gamma-LiBO2 | HSE06 | calculated energy band gap: 9.22 eV; vs expt.: LiBO2 (P21/c): optical gap 7.56 eV (vacuum-UV transmission cutoff)
ZrOTe (P4/nmm, tetragonal) | HSE06 | calculated energy band gap: 1.34 eV
Ba2TeO5 (C2/c, monoclinic) | r²SCAN+rVV10 | calculated energy band gap: 3.34 eV
MgZnSeS (P3m1, trigonal) | HSE06 | calculated energy band gap: 2.83 eV
Cu3TaTe2S2 (Cmm2, orthorhombic) | HSE06 | calculated energy band gap: 1.89 eV
Nb3Cu2 (I4/mmm, tetragonal) | r²SCAN | calculated energy band gap: 0.00 eV
PbDy2S4 (Pnma, orthorhombic) | HSE06 (remark: 4f levels left out) | calculated energy band gap: 2.85 eV
wurtz-stannite Cu2MgSiS4 | HSE06 | calculated energy band gap: 3.07 eV; vs expt.: band gap 3.2 eV (orthorhombic)
LiNbO3-type ZnSnO3 | HSEsol | calculated energy band gap: 3.30 eV; vs expt.: band gap 3.4 eV
BiScO4 (P2/c, monoclinic) | G0W0 with spin-orbit coupling | calculated energy band gap: 2.98 eV
BiAsTe3 (R3m, rhombohedral) | optB86b-vdW | calculated energy band gap: 0.21 eV
Ba2SeO5 (Pnma, orthorhombic) | HSE06+D3 | calculated energy band gap: 4.84 eV
Zn2Al4Si5O18 (Cccm, orthorhombic) | HSE06 | calculated energy band gap: 6.36 eV
Nd3GaTe2 (Immm) | HSE06 (remark: 4f levels left out) | calculated energy band gap: 0.00 eV
GaAlSb2 (I-42d) | G0W0 with spin-orbit coupling | calculated energy band gap: 1.34 eV
ZnAl2GeN4 (I-42m, tetragonal) | TASK | calculated energy band gap: 4.07 eV
Ga2Si2O7 (C2/c) | HSE06 | calculated energy band gap: 5.94 eV
Hg2SiF5 (Cm, monoclinic) | r²SCAN+rVV10 | calculated energy band gap: 0.00 eV
YAgTe2 (P-421m, tetragonal) | DD-RSH-CAM with spin-orbit coupling | calculated energy band gap: 1.46 eV
YGaS3 (Ama2, orthorhombic) | G0W0 with spin-orbit coupling | calculated energy band gap: 3.46 eV
A-site-ordered perovskite NdCu3Fe4O12 | HSE06 (remark: 4f levels left out) | calculated energy band gap: 0.00 eV
Pr3O4Br (Cmcm) | r²SCAN+rVV10 (remark: 4f levels left out) | calculated energy band gap: 4.38 eV
CuGaTeS (I212121, orthorhombic) | HSE06 | calculated energy band gap: 1.32 eV
InSiS3 (P-31m, trigonal) | optB86b-vdW | calculated energy band gap: 1.14 eV
Sc2Co2Ni15 (P63/mmc, hexagonal) | r²SCAN | calculated energy band gap: 0.00 eV
Zn7Al (P-6m2) | r²SCAN+rVV10 | calculated energy band gap: 0.00 eV
Rb2GeBr2F4 (I4/mmm) | HSE06 | calculated energy band gap: 4.84 eV
Ca3Al2O6 (P1, triclinic) | DD-RSH-CAM | calculated energy band gap: 7.35 eV
Ca5In2Sb6 (Pbam) | G0W0 with spin-orbit coupling | calculated energy band gap: 0.73 eV; vs expt.: band gap 0.64 eV (orthorhombic)
Ca3BiP (Pm-3m, cubic), start: HSE06 | GW (G₀W₀@HSE06) | calculated energy band gap: 0.77 eV
Ba4Nb2WO12 (R-3m, rhombohedral) | r²SCANh | calculated energy band gap: 3.99 eV
CuAl2Se3I (P1, triclinic) | HSE06 | calculated energy band gap: 3.01 eV